Computed values

With rVV10, we obtain for C2F4 [P21/c, No. 14] a calculated lowest direct bandgap of 4.648 eV.
With HSE, we obtain for LiBeP [F-43m, No. 216] a calculated lowest direct bandgap of 3.602 eV.
With GGA-PBEsol, we obtain for ordered CsTa0.5Nb0.5O3 [R3m, No. 160] a calculated lowest direct bandgap of 2.905 eV.
Calculations on Rb2NaLiSe2 [P-4m2] (on the lattice of Rb2NaLiS2) with HSE yield a calculated lowest direct bandgap of 3.795 eV.
Calculations on ordered CdS0.8Se0.2 [R3m, No. 160] with B3LYP yield a calculated lowest direct bandgap of 1.813 eV.
With SCAN+rVV10, we obtain for AgP2 [P21/c, No. 14] (+2% (100) biaxial strain, out-of-plane dimension fixed) a calculated lowest direct bandgap of 0.930 eV.
With r2SCAN0, we obtain for 1T-HfSe2 [P-3m1, No. 164] (at p = 3 GPa) a calculated lowest direct bandgap of 2.846 eV. When HfSe2 (1T, P-3m1) at ambient pressure is measured, the smallest direct gap is 2.02 eV (reflectivity).
Calculations on AgAl3As2Te2 [P-4m2, No. 115] (-1.6% (100) biaxial strain) with DD-RSH-CAM yield a calculated lowest direct bandgap of 1.624 eV.